Simulation summary

| Crystal | Symmetry | System | Theory | Remark | Result | experiment |
|---|---|---|---|---|---|---|
| Sc8SnGe3N2 | Amm2 | - | hybrid DFT (HSE06) | doubtful: it includes the strain energy of another functional's geometry | formation energy from the elements -1.17 eV per atom | - |
| Cu₄Ga₃Sn₃ | #156 | - | DFT (PBEsol) | doubtful | N(E) within ~0.2 eV of E_F 0.274 states/eV per atom | - |
| La₂Cd₂Ge | #63 | uniaxially strained by +1.5% along [100] | DFT (PBEsol) | - | mean atomic volume 27.4 Å^3/atom | - |
| BI₃ | #176 | - | rev-vdW-DF2 | doubtful: two programs disagree under rev-vdW-DF2 | mean atomic volume 38.5 Å^3/atom | volume = 38.48 Å³/atom (diffraction) |
| tetragonal SrZrO₃ | #140 | at 3 GPa | DD-r2SCANH | - | calculated band gap E_g 6.11 eV | - |
| CeFe2Al3 | P6/mmm | - | SevenNet-0 (machine-learned potential) | not the ground state; without LO-TO splitting | highest phonon wavenumber at q = 0 (without LO–TO splitting) 480 1/cm | - |
| CrAu₃ | #139 | - | DFT (PBEsol) | - | formation energy from the elements 0.05 eV per atom | - |
| FeNiMn₂O₆ | #146 | - | DFT (PBEsol) | not the ground state; doubtful: the cell isn't fully relaxed | N(E) within ~0.2 eV of E_F 0.940 states/eV per atom; degree of spin polarisation around E_F -17.18 %; maximum local spin moment 3.672 μ_B | - |
| AuCu₅ | #189 | - | WC | doubtful: it includes the strain energy of another functional's geometry | formation energy from the elements 0.00 eV per atom | - |
| Sc₃Ag₃CrSe₈ | #166 | - | hybrid DFT (HSE06) | - | net magnetic moment μ 0.19 μ_B/atom | - |
| CsBrF₂ | #166 | - | DFT (PBEsol) | - | formation energy from the elements -1.87 eV per atom | - |
| Al₃B₅N₅As₃ | #156 | at the lattice parameters of Al₃B₅N₅P₃ | r2SCAN+rVV10 | - | N(E) within ~0.4 eV of E_F 0.296 states/eV per atom | - |
| AgHgF₃ | #221 | - | DFT (PBEsol) | - | formation energy from the elements -0.95 eV per atom | - |
| KAlSe₂ | #140 | -1.2% (001) biaxial strain | PBEsol+D3(BJ) | - | conduction-band effective mass 0.36 m_0 | - |
| Cu₄B₄TeSSe₆ | #1 | - | hybrid DFT (HSE06) | - | mean atomic volume 17.1 Å^3/atom | - |
| Al₃BNAs₃ | #8 | at the lattice parameters of Ga₃BNAs₃ | DFT (r2SCAN) | - | average nearest-neighbor distance 2.044 Å | - |
| Ce2Ir3PdSi4 | P-4m2 | - | SevenNet-0 (machine-learned potential) | - | elastic tensor component C44 33.76 GPa; VRH Poisson's ratio 0.408; v_L (polycrystal) 4.446 km/s; polycrystalline shear wave velocity 1.751 km/s; Θ_D (elastic) 227.9 K | - |
| NiMo₇ | #123 | - | EAM (force field) | - | mean atomic volume 15.3 Å^3/atom | - |
| Sc3Ni | Cmcm | -4.5% biaxial strain in the (001) plane | OFR2 | - | N(E) within ~0.2 eV of E_F 1.208 states/eV per atom | - |
| Sc₂S₃ | #70 | +2.4% (001) biaxial strain | DFT (PBEsol) | - | calculated lowest direct bandgap 0.863 eV | unstrained Sc2S3 (Fddd): band gap = 2.78 eV |
| CsHg | #2 | - | DFT (PBEsol) | - | calculated band gap E_g 0.00 eV | - |
| CsPbInCl6 | P312 | - | DFT (r2SCAN) | - | calculated band gap E_g 3.92 eV | - |
| C20H17ClN2O4 | P1 | at 4 GPa | HSE06+D3 | - | a-axis lattice constant 5.119 Å; lattice parameter b 8.751 Å; cell length c 8.943 Å; D_calc 1.755 g/cc; average nearest-neighbor distance 1.156 Å; d_min(H–first shell) 1.027 Å | C20H17ClN2O4 (P1): a = 5.711, b = 9.011, c = 9.451 Å (single crystal, 296 K, single-crystal X-ray diffraction, on the paper's own axes) |
| RhMn₃Ag₂ | #38 | - | r2SCAN+rVV10 | not the ground state | N(E) within ~0.2 eV of E_F 0.519 states/eV per atom; degree of spin polarisation around E_F -27.10 %; maximum local spin moment 4.187 μ_B | - |